DFT results

Task: estimate the r2SCAN result for HfGeO<sub>4</sub> (Cmmm, no. 65).
Answer: wavenumber of the lowest-lying optical phonon at the Brillouin zone centre (negative if imaginary) 140.7 cm-1

Q: What does LDA give for Ta<sub>5</sub>Cr (P4/mmm, no. 123)?
A: The density of electronic states g(E) within roughly 0.2 eV on either side of the Fermi level is 1.242 states/eV per atom.

Task: estimate the LDA result for ordered GaP<sub>0.5</sub>As<sub>0.25</sub>Sb<sub>0.25</sub> (I-4, no. 82).
Answer: heat of formation -0.3 eV/atom

Q: What does HISS give for ZnAg6Al (P-6m2) (on the lattice of MgAg6Al)?
A: The density of electronic states g(E) within roughly 0.2 eV on either side of the Fermi level is 0.259 states/eV per atom.

Task: estimate the BEEF-vdW result for VP (I41md) (on the lattice of WP) (remark: without LO-TO splitting).
Answer: top zone-centre optical mode 352 cm-1

Q: What does r2SCAN give for MgO (P3m1, no. 156) (remark: without LO-TO splitting)?
A: The top zone-centre optical mode is 680 cm-1.
In the lab, MgO (rocksalt, Fm-3m) shows a highest zone-centre phonon of 401 cm⁻¹ (powder, IR absorption).

Task: estimate the r2SCAN result for Ge<sub>2</sub>BO<sub>3</sub>Br (P321, no. 150).
Answer: harmonic average of the effective mass of holes over crystal directions 1.212 m_e

Task: estimate the MACE-MPA-0 (machine-learned potential) result for YCuAl<sub>5</sub> (P4/mmm, no. 123).
Answer: wavenumber of the lowest-lying optical phonon at the Brillouin zone centre (negative if imaginary) 123.8 cm-1

Task: estimate the LDA result for ordered ZnTe<sub>0.25</sub>Se<sub>0.75</sub> (P-43m, no. 215).
Answer: cell volume per atom 23 Å3/atom

Task: estimate the HSE06 result for ordered WSi<sub>0.25</sub>Ge<sub>1.75</sub> (Imm2, no. 44).
Answer: density of electronic states g(E) within roughly 0.4 eV on either side of the Fermi level 0.135 states/eV per atom and ΔH<sub>mix</sub> relative to WSi<sub>2</sub> (I4/mmm) and WGe<sub>2</sub> (I4/mmm) 9.437 meV/atom

Task: estimate the r2SCAN result for ZrVGa (I4/mmm, no. 139).
Answer: wavenumber of the lowest-lying optical phonon at the Brillouin zone centre (negative if imaginary) 114.8 cm-1

Task: estimate the r2SCAN result for TaAuZn<sub>4</sub> (P6/mmm, no. 191).
Answer: electron-phonon resistivity at 300 K 23 μΩ·cm

Q: What does r2SCAN give for KAlSiO4 (I-4) (+1.2% biaxial strain in the (110) plane)?
A: The ε(0) is 6.

Q: What does r2SCAN give for SrCaPt<sub>2</sub>Mg (Imm2, no. 44)?
A: The mass per unit volume is 7.712 g/cc, the mean nearest-neighbor separation is 2.862 angstrom, the unit cell dimension a is 4.339 angstrom, the cell length b is 5.896 angstrom, the cell parameter along the c axis is 9.127 angstrom and the average nearest-neighbor distance at the 4-coordinate Mg site is 2.680 angstrom.

Task: estimate the HSE06 result for Na<sub>2</sub>LiTl<sub>2</sub>Br<sub>5</sub> (C2/m, no. 12).
Answer: cell volume per atom 31 Å3/atom

Q: What does r²SCAN+SOC give for Sc2CoAg (P4/mmm) (at 6 GPa)?
A: The density of electronic states g(E) within roughly 0.2 eV on either side of the Fermi level is 0.549 states/eV per atom, the maximum site-projected spin moment is 1.241 μB and the largest absolute orbital contribution to an atom's magnetic moment is 0.041 μB.

Task: estimate the PBEsol result for ordered Mg<sub>0.5</sub>Zn<sub>0.5</sub>O (I4<sub>1</sub>/amd, no. 141) (external pressure of 7.5 GPa) (remark: without LO-TO splitting).
Answer: top zone-centre optical mode 526 cm-1

Task: estimate the PBEsol result for Hf<sub>2</sub>Sn<sub>2</sub>O (P-3m1, no. 164).
Answer: density of electronic states g(E) within roughly 0.2 eV on either side of the Fermi level 0.478 states/eV per atom, stiffness matrix element C11 133.3 GPa, stiffness matrix element C12 68.47 GPa, stiffness matrix element C13 44.59 GPa, stiffness matrix element C33 96.14 GPa and stiffness matrix element C44 -4.71 GPa

Q: What does rev-vdW-DF2 give for MnRu<sub>2</sub>Sn (R-3m, no. 166)?
A: The computed band gap E<sub>g</sub> is 0.0 eV.

Task: estimate the r²SCAN+D3(BJ) result for CsTaF3 (Pm-3m).
Answer: cell volume per atom 16 Å3/atom

Task: estimate the r²SCAN50 result for Cs<sub>2</sub>CdS<sub>2</sub> (Ibam, no. 72) (ε<sub>biax</sub> = -0.8% in the (010) plane).
Answer: computed direct gap E<sub>g</sub>,dir 5.821 eV

Q: What does BLYP give for Na<sub>2</sub>CdSe<sub>2</sub> (P3m1, no. 156) (remark: doubtful: it includes the strain energy of another functional's geometry)?
A: The heat of formation is -1.0 eV/atom.

Task: estimate the AM05 result for LaAu<sub>2</sub>Zn<sub>2</sub>B (P4/mmm, no. 123).
Answer: cell volume per atom 18 Å3/atom

Q: What does PET-OMAD-S (machine-learned potential) give for Rb<sub>2</sub>AuCuTe<sub>2</sub> (C2/m, no. 12)?
A: The wavenumber of the lowest-lying optical phonon at the Brillouin zone centre (negative if imaginary) is 16.17 cm-1.